{"compound": "BiAs5S2Te7", "space_group": "Cm", "method": "rVV10", "average distance from the As site to its first coordination shell [angstrom]": 2.906}
{"compound": "ScTi5N6", "space_group": "C2/m", "method": "r²SCAN", "volume [Å3/atom]": 9.8}
{"compound": "NaYCo4O8", "space_group": "F-43m", "system": "under biaxial strain of -1% in the (001) plane", "method": "PBEsol", "volume [Å3/atom]": 10.3}
{"compound": "Ta5Si2C7", "space_group": "R3m", "method": "r2SCAN+rVV10", "electronic density of states near the Fermi level (within about 0.4 eV) [states/eV per atom]": 0.568}
{"compound": "ordered GaTe0.5S0.5", "space_group": "P-6m2", "system": "P3m1 ordered phase, 0% dissimilar pairs", "method": "r²SCAN", "remark": "doubtful: it includes the strain energy of another functional's geometry", "relative energy taking the P-3m1 atomic ordering with 0% unlike-species pairs as zero [meV/atom]": -0.303}
{"compound": "Ta7In", "space_group": "Cmmm", "system": "at p = 6 GPa", "method": "HSE06", "electronic density of states near the Fermi level (within about 0.2 eV) [states/eV per atom]": 0.569}
{"compound": "TiRuRhAl", "space_group": "F-43m", "system": "+2.4% biaxial strain in the (110) plane", "method": "LDA", "volume [Å3/atom]": 13.8}
{"compound": "strontium orthogermanate (Sr2GeO4)", "space_group": "I4/mmm", "method": "HSE06", "calculated E_g [eV]": 4.58}
{"compound": "WMo3VC5", "space_group": "Amm2", "system": "uniaxial strain ε = +2% along [001]", "method": "r²SCAN", "volume [Å3/atom]": 10.3}
{"compound": "TaV3B4", "space_group": "Pm", "method": "RPA@r2SCAN", "ΔE relative to the Cm configuration [meV/atom]": -4.360}
{"compound": "CaAg2Ge2", "space_group": "I4/mmm", "system": "under biaxial strain of +1.5% in the (001) plane", "method": "PET-OMAD-S (machine-learned potential)", "volume [Å3/atom]": 20.1, "lab value": "unstrained CaAg2Ge2 (I4/mmm): volume 20.49 Å³/atom (diffraction)"}
{"compound": "Sc2FeAg", "space_group": "P4/mmm", "method": "SevenNet-0 (machine-learned potential)", "volume [Å3/atom]": 17.8}
{"compound": "Mn2Fe3Co2", "space_group": "Cm", "system": "sheared by +5.4% between the [010] and [001] axes", "method": "HSE06", "total magnetic moment per atom [μB per atom]": 2.72}
{"compound": "TaV2Nb2Si10", "space_group": "I4/mmm", "method": "PET-OMat-S (machine-learned potential)", "volume [Å3/atom]": 14.1}
{"compound": "Al5Ga3Sb4As4", "space_group": "Cm", "method": "r²SCAN", "average electron effective mass [m₀]": 0.20}
{"compound": "Ba2HfZrF12", "space_group": "C222", "system": "under biaxial strain of +1.5% in the (100) plane", "method": "PBEsol", "remark": "doubtful", "average electron effective mass [m₀]": 8.00}
{"compound": "Rb3AlF6", "space_group": "I4/m", "method": "LDA", "remark": "doubtful: it includes the strain energy of another functional's geometry", "formation enthalpy [eV per atom]": -3.34}
{"compound": "Rb2MgCdF6", "space_group": "Fm-3m", "system": "under biaxial strain of +2% in the (001) plane", "method": "rSCAN", "calculated E_g [eV]": 5.71}
{"compound": "C5H10N2Se2", "space_group": "C2/c", "method": "HSE06+D3", "calculated minimum direct energy gap [eV]": 3.741}
{"compound": "RuPtCuAl", "space_group": "F-43m", "method": "rVV10", "remark": "doubtful", "spin polarisation of the electronic states near the Fermi level [%]": -22.97, "maximum spin magnetic moment on a single atom [Bohr magnetons]": 0.532}
{"compound": "In7N2PAs4", "space_group": "Imm2", "method": "PET-OMAD-S+D3(BJ) (machine-learned potential)", "remark": "without LO-TO splitting", "ω_max(Γ) [cm^-1]": 418}
{"compound": "NaH2I", "space_group": "P2_1/m", "method": "rev-vdW-DF2", "average electron effective mass [m₀]": 0.49}
{"compound": "LiHg2AlSe4", "space_group": "I-4", "method": "HSE06", "formation enthalpy [eV per atom]": -0.77}
{"compound": "Sr2Fe2OSe2F2", "space_group": "I4/mmm", "system": "spins alternating (101) planes", "method": "HSE06", "total magnetic moment per atom [μB per atom]": 0.00}
{"compound": "Ti2MoRh", "space_group": "Fm-3m", "method": "PBEsol", "electronic density of states near the Fermi level (within about 0.2 eV) [states/eV per atom]": 0.915, "⟨v_F⟩ [10⁵ m/s]": 3.481}
{"compound": "La2IrGe", "space_group": "P2_1/m", "method": "PBEsol", "formation enthalpy [eV per atom]": -0.75}
{"compound": "Ta3PbC", "space_group": "Cmcm", "method": "r²SCAN", "density [g/cm³]": 14.86, "mean nearest-neighbour (NN) spacing [angstrom]": 2.314, "unit-cell edge length a [angstrom]": 3.268, "unit cell dimension b [angstrom]": 12.64, "c-axis lattice parameter [angstrom]": 8.243, "average Pb-site bond length (8 nearest neighbors) [angstrom]": 3.001}
{"compound": "K2CdSiTe4", "space_group": "I-42m", "system": "under biaxial strain of +2% in the (110) plane", "method": "r²SCAN", "volume [Å3/atom]": 34.6}
{"compound": "HfTiGe", "space_group": "P4/nmm", "method": "r²SCAN", "formation enthalpy [eV per atom]": -0.74}
{"compound": "Zn2CdS3", "space_group": "Cmc2_1", "method": "GW (G0W0 from r2SCAN)", "calculated E_g [eV]": 3.02}
{"compound": "Au6AgAl2", "space_group": "Fmmm", "method": "AM05", "electronic density of states near the Fermi level (within about 0.2 eV) [states/eV per atom]": 0.258}
{"compound": "C15 NbCo2", "system": "uniaxial strain ε = +1.5% along [001]", "method": "PBEsol", "volume [Å3/atom]": 12.3, "lab value": "unstrained NbCo2 (Fd-3m): volume 12.95 Å³/atom (diffraction)"}